Calculated properties

Compound & Space group & Functional & Volume [Å³ per atom] & experimental value \\
\hline
Zn(OH)2·3H2O & C2 & r2SCAN+rVV10 & 7.0 & - \\
Ca4Ta2O9 & P-3c1 & DFT-r2SCAN & 13.4 & - \\
HoAu3 & I4/mmm & DFT-PBE & 20.1 & HoAu3 (Pmmn): volume = 19.13 Å³/atom (diffraction) \\
La2Co3O2Se4 & P-4m2 & DFT-r2SCAN & 20.7 & - \\
LiPb2FeO4 & C2 & r2SCAN+U & 15.3 & - \\
Na2MoCl4 & P4/mmm & r2SCAN+rVV10 & 23.3 & - \\
LaRhAl4Si2 & P4/mmm & DFT-PBE & 18.3 & - \\
Au5SeS2 & C2/m & r2SCAN+D4 & 23.8 & - \\